crystal  space group  method  bulk modulus [GPa]  experiment
orthorhombic Pd₅Au₃  Cmmm, #65  r²SCAN  173  -
monoclinic AgCd₂InSe₂S₂  Cm, #8  r2SCAN+rVV10  54  -
monoclinic La₁₆OsO₁₆Se₃S₈  Cm, #8  r²SCAN  75  -
trigonal Li₄ZnSi  P3̄m1, #164  r²SCAN  39  -
In4Sn3O12  P-1  r2SCAN+rVV10  186  -
rock-salt ScSb  -  r²SCAN  71  bulk modulus = 58 GPa (powder, synchrotron X-ray diffraction under pressure)
hexagonal TiAl₂  P6₃/mmc, #194  r²SCAN  122  -
orthorhombic HfGeTe₄  Cmc2₁, #36  r2SCAN+rVV10  29  -
Zr10Sn7  P-31m  r2SCAN+rVV10  114  -
tetragonal Lu₃Ru₂Cd  P4/mmm, #123  r2SCAN+rVV10  100  -
IrCu3  Pnma  r²SCAN  203  -
rhombohedral MgMnO₃  R3̄, #148  r2SCAN+U  182  -
rhombohedral Bi(N₃)₃  R3̄, #148  r2SCAN+rVV10  25  -
Y4Te5S  C2/m  r2SCAN+rVV10  37  -
orthorhombic Y₄CoCu₃  Pmm2, #25  r²SCAN  69  -
orthorhombic Co₃Ga₂Ge₂  Immm, #71  r2SCAN+rVV10  159  -
rhombohedral MgPt₆Al₈  R3̄, #148  r²SCAN  157  -
Hg2ZnTe2S  Cmc21  r2SCAN+rVV10  52  -
rhombohedral MoPd₃  R3̄m, #166  r²SCAN  207  -
cubic ordered Hg₀.₁₂₅Cd₀.₈₇₅Te  F4̄3m, #216  r2SCAN+rVV10  43  -
trigonal TlNb₁₂Te₁₆  P3̄, #147  r2SCAN+rVV10  69  -
triclinic Li₅Ni₇O₁₂  P1, #1  r²SCAN  145  -
monoclinic MgScAlO₄  P2₁/m, #11  r²SCAN  163  MgScAlO4 (rhombohedral YbFe2O4-type layered, R-3m): bulk modulus = 143 GPa (300 K, high-pressure synchrotron powder XRD)
monoclinic Cu₂CdSnTe₃S  Cm, #8  r2SCAN+rVV10  56  -
rhombohedral Ti₅C₃As₂  R3̄m, #166  r²SCAN  194  -
Cu3In  P63/mmc  r²SCAN  124  -
orthorhombic K₂Pt₂Sn  Immm, #71  r2SCAN+rVV10  54  -
tetragonal Ir₂HfIn  I4/mmm, #139  r²SCAN  220  -
orthorhombic AlSn₁₅O₃₂  Fmmm, #69  PBEsol  190  -
monoclinic Ca₈NbMo₁₅O₃₂  C2/m, #12  r2SCAN+U  147  -
trigonal Sr₃Ir  P3̄1m, #162  r2SCAN+rVV10  16  -
CaMgSiO₄ olivine  -  r²SCAN  111  bulk modulus = 113 GPa (monticellite, 300 K)